{"compound": "W3S3TeSe2", "space_group": "Cm", "method": "HSE06@PBE", "calculated bandgap energy [eV]": 1.18}
{"compound": "Hf₂ZrTiCl₁₂", "space_group": "P-31m", "method": "DFT-HSE06", "calculated bandgap energy [eV]": 0.00}
{"compound": "GeO₂", "space_group": "P6₃22", "method": "DFT-PBE", "calculated bandgap energy [eV]": 2.91, "experiment": "GeO2 (rutile, P42/mnm): band gap = 4.68 eV"}
{"compound": "Li3Sb", "space_group": "P63/mmc", "system": "(11-20) surface, 4.6 Å film", "method": "DFT-PBE", "calculated bandgap energy [eV]": 0.87, "experiment": "Li3Sb (hexagonal, P63/mmc): band gap = 1.0 eV (n-type)"}
{"compound": "orthorhombic MoB", "method": "DFT (LDA)", "calculated bandgap energy [eV]": 0.00, "experiment": "band gap = 0 eV (β, metallic, no gap)"}
{"compound": "Ge₂SnSiO₈", "space_group": "P1", "method": "DFT-PBE", "calculated bandgap energy [eV]": 3.39}
{"compound": "BN", "space_group": "Fmm2", "system": "sheet, 5 layers", "method": "HSE06@PBE", "calculated bandgap energy [eV]": 5.66, "experiment": "BN (hexagonal, trilayer, P63/mmc): band gap = 6.2 eV (few layers, doped, 3 layers, 4.7 K, scanning tunnelling spectroscopy)"}
{"compound": "La₂YH₆F₃", "space_group": "R-3m", "method": "DFT-PBEsol", "calculated bandgap energy [eV]": 2.11}
{"compound": "Cs₄Bi₂AsCl₃", "space_group": "Cm", "method": "DFT-PBEsol", "remark": "doubtful: the gap is so narrow that the bands may be crossed or inverted", "calculated bandgap energy [eV]": 0.14}
{"compound": "InBi", "space_group": "P4/nmm", "system": "(001) face, 4.9 Å film", "method": "revPBE", "calculated bandgap energy [eV]": 0.00}
{"compound": "NiCoO₂", "space_group": "R-3m", "system": "(11-20) face, 4.2 Å film", "method": "DFT-PBEsol", "calculated bandgap energy [eV]": 0.00}
{"compound": "Mg2SSe", "space_group": "R-3m", "method": "RPBE", "calculated bandgap energy [eV]": 2.03}
{"compound": "NiCo₂SiGe", "space_group": "P3m1", "method": "DFT-PBEsol", "calculated bandgap energy [eV]": 0.00}
{"compound": "GaAlN₂", "space_group": "Pmn2₁", "system": "(100) face, 4.8 Å film", "method": "HSE06@PBE", "calculated bandgap energy [eV]": 2.75}
{"compound": "InGaP₂", "space_group": "Pmn2₁", "system": "(100) face, 4.0 Å film", "method": "DFT (LDA)", "calculated bandgap energy [eV]": 1.90, "experiment": "InGaP2 (phase not stated): band gap = 1.83 eV (p-type layer in tandem cell)"}
{"compound": "TaCo2Ni", "space_group": "R-3m", "method": "DFT-r2SCAN", "calculated bandgap energy [eV]": 0.00}
{"compound": "Sn₂S₃Se", "space_group": "Pm", "system": "two-dimensional structure, 2 layers", "method": "DFT-HSE06", "calculated bandgap energy [eV]": 1.63}
{"compound": "HfSiSe", "space_group": "P4/nmm", "system": "(100) face, 9.0 Å film", "method": "HSEsol", "calculated bandgap energy [eV]": 0.00}
{"compound": "HfSiC₂", "space_group": "P3m1", "system": "(11-20) face, 6.7 Å film", "method": "HSE03", "calculated bandgap energy [eV]": 1.46}
{"compound": "hexagonal GaS", "system": "two-dimensional structure, 3 layers", "method": "HSE06@PBE", "calculated bandgap energy [eV]": 2.57, "experiment": "GaS (hexagonal layered, P63/mmc): optical gap = 3.02 eV (few layers, film, 2 layers, UV-visible absorption spectroscopy)"}
{"compound": "Sb₄Te₅S", "system": "two-dimensional structure", "method": "PBE0@PBE", "calculated bandgap energy [eV]": 1.88}
{"compound": "Ni2AsI", "space_group": "P-6m2", "system": "(11-20) surface, 7.5 Å film", "method": "DFT-PBEsol", "calculated bandgap energy [eV]": 0.00}
{"compound": "aurostibite (AuSb₂)", "system": "(001) face, 10.0 Å film", "method": "r²SCAN+rVV10", "calculated bandgap energy [eV]": 0.00, "experiment": "bulk AuSb2 (Pa-3): band gap = 0 eV (a metal, no gap)"}
{"compound": "CdZn3O4", "space_group": "P3m1", "method": "PBE0+D3(BJ)-ATM", "calculated bandgap energy [eV]": 2.37, "experiment": "CdZn3O4 (alloy, P63mc): band gap = 2.46 eV (film, near-band-edge luminescence)"}